Calculated properties

P$_{6}$Si$_{4}$Sr$_{3}$ in #11; HSE06; calculated smallest direct gap: 1.20 eV; bandgap calculated with spin–orbit coupling (SOC): 1.20 eV
AlCrF$_{6}$Rb in #74; HSE06; calculated smallest direct gap: 3.67 eV
F$_{8}$Sb$_{2}$V in #15; HSE06; calculated smallest direct gap: 2.82 eV; bandgap calculated with spin–orbit coupling (SOC): 2.74 eV
Cr$_{2}$Rb$_{3}$ScSe$_{6}$ in #12; HSE06; calculated smallest direct gap: 2.08 eV
H$_{3}$KO$_{6}$Se$_{2}$ in #60; HSE06; calculated smallest direct gap: 6.08 eV; bandgap calculated with spin–orbit coupling (SOC): 6.08 eV [observed: optical gap 4.88 eV (single crystal, 293 K, optical absorption edge), optical gap 4.9 eV (single crystal, 298 K, approximate value, optical absorption edge)]
O$_{6}$PuRbW in #74; HSE06; calculated smallest direct gap: 2.37 eV
CsF$_{5}$Ru in #15; HSE06; calculated smallest direct gap: 2.51 eV
Br$_{3}$Ga$_{2}$Na in #139; HSE06; calculated smallest direct gap: 2.38 eV; bandgap calculated with spin–orbit coupling (SOC): 2.37 eV
B$_{2}$BiLiO$_{6}$ in #148; r²SCAN; calculated smallest direct gap: 2.43 eV; bandgap calculated with spin–orbit coupling (SOC): 2.19 eV
HfW2O8 in P213; HSE06; calculated smallest direct gap: 5.53 eV; bandgap calculated with spin–orbit coupling (SOC): 5.40 eV; calculated minimum direct band gap with spin-orbit coupling: 5.48 eV
Ba$_{2}$O$_{6}$TeZn in #166; HSE06; calculated smallest direct gap: 3.90 eV; bandgap calculated with spin–orbit coupling (SOC): 3.85 eV; calculated minimum direct band gap with spin-orbit coupling: 3.89 eV [observed: band gap 3.52 eV (12-layer polytype, powder, UV-visible absorption)]
C16H15Cl2NO2S in P-1; HSE06; calculated smallest direct gap: 4.77 eV; bandgap calculated with spin–orbit coupling (SOC): 4.74 eV